According to DFT (PBE), PdNiGeSi (Pmm2) has a formation energy per atom of -0.28 eV atom⁻¹.
According to DFT (r2SCAN), neutral V<sub>Si</sub> (next to 3 Co and 1 Ni) in Co<sub>3</sub>NiSi<sub>8</sub> (Cmmm) (24-atom supercell, referenced to the pure elements) has a formation enthalpy of 2.56 eV.
At the DFT (PBEsol) level, In<sub>2</sub>O<sub>3</sub>(100) surface (C2/m) (17.4 Å slab) shows an electron affinity of 5.69 eV. Experimentally, In2O3 (Ia-3) has an electron affinity of 4.3 eV.
At the HSE06@PBE level, 2H-Si<sub>0.5</sub>Ge<sub>0.5</sub> shows a calculated E<sub>g</sub>^dir of 0.937 eV.
At the r2SCAN+D3(BJ) level, As (Cmce) shows a near-Fermi-level density of states (DOS, window half-width ≈ 0.2 eV) of 0.013 states/eV per atom.
According to r2SCAN+D3(BJ), an isolated sheet of BiSbSeTe<sub>2</sub> (P2/m) (thickness of 3 layers) has an electron affinity of 4.46 eV.
At the SevenNet-l3i5 (machine-learned potential) level, RuCo(10-10) surface (P-3m1) (9.2 Å slab) shows a surface formation energy of 3.33 J/m².
According to PBE0, neutral H<sub>i</sub> in cubic diamond (C) (calculated in a cell of 32 atoms) has a calculated ε(lowest unoccupied) − ε(highest occupied) of 2.295 eV, a net spin magnetisation per cell of 1 Bohr magnetons and a maximum local spin moment of 0.136 Bohr magnetons.
At the DFT (PBEsol) level, ordered Mg<sub>0.4</sub>Zn<sub>0.6</sub>S (R3m) shows a V/N of 20.5 Å³/atom.
According to DFT (LDA), an isolated sheet of SnO has an ionization energy of 5.66 eV.
According to DFT (r2SCAN), tetragonal TlSe(101) surface (10.8 Å slab) has a surface formation energy of 0.36 J/m².
According to DFT (PBE), the (010) surface of Ta2WMoSi8 (Cmm2) (8.0 Å film) has an average nearest-neighbor distance of 2.549 Å, a film thickness t from the outermost nuclear positions of 6.473 Å and a minimum atomic pair distance r<sub>min</sub> of 2.524 Å.
At the PBE+D3(BJ) level, InGaSeTe (R3m) shows a V/N of 29.2 Å³/atom.
At the DFT (LDA) level, ZrS<sub>2</sub> (Pca2<sub>1</sub>) shows a CBM effective mass of 0.82 mₑ.
At the DFT (LDA) level, an isolated sheet of orthorhombic GeSe (1-layer slab) shows an ionization energy of 4.88 eV. As measured, GeSe (orthorhombic (GeS-type, Pnma)) has an ionisation energy of 5.47 eV (photoemission).
According to PET-MAD-S 1.6 (machine-learned potential), a neutral Ga vacancy (site 1 of 2) in InGa2As3 (P3m1) (24-atom cell, from the pure elements) has a formation enthalpy of 3.69 eV.
At the DFT (LDA) level, In<sub>Cd</sub> (next to 6 Se) in ordered CdSe<sub>0.75</sub>S<sub>0.25</sub> (Pm-3m) (25% In doping) shows a near-Fermi-level density of states (DOS, window half-width ≈ 0.4 eV) of 0.125 states/eV per atom.
According to DFT (r2SCAN), Zn substituting for Fe (12-fold site) in Fe2As (P4/nmm) (1 in 16) has a near-Fermi-level density of states (DOS, window half-width ≈ 0.4 eV) of 0.767 states/eV per atom, a degree of spin polarisation around E<sub>F</sub> of -41.27 %, a net spin magnetisation per cell of 36.82 Bohr magnetons and a maximum local spin moment of 2.757 Bohr magnetons.
At the PBE+D3(BJ) level, 3C-SiC (F-43m) shows a calculated energy gap of 1.36 eV. In experiments on it, the band gap is 2.36 eV (3C, approximate).
At the DFT (r2SCAN) level, ordered InAs<sub>0.5</sub>Sb<sub>0.5</sub> (P3m1) shows a length of lattice vector a of 4.479 Å and a lattice parameter c of 21.99 Å.
At the DFT (PBE) level, ordered PbSe<sub>0.2</sub>Te<sub>0.8</sub>(100) surface (C2/m) (13.2 Å slab) shows an average nearest-neighbor distance of 3.038 Å, a film thickness t from the outermost nuclear positions of 12.08 Å and a minimum atomic pair distance r<sub>min</sub> of 2.850 Å.
At the hybrid DFT (HSE06) level, SnSiGeO<sub>6</sub> (P1) shows a calculated energy gap of 4.82 eV.
At the DFT (r2SCAN) level, Mg<sub>Sn</sub> in ordered Si<sub>0.5</sub>Ge<sub>0.25</sub>Sn<sub>0.25</sub> (R3m) (1 in every 7 substituted) shows a length of lattice vector a of 4.048 Å, a lattice parameter c of 20.36 Å, an average distance from the dopant site to its 4 nearest neighbors of 2.549 Å and a lattice volume change on a per-atom basis of -0.521 %.
According to mBJ, LaLu<sub>5</sub>ScAlO<sub>12</sub> (Cm) (remark: doubtful) has a directionally averaged hole effective mass (harmonic mean) of 3.140 mₑ.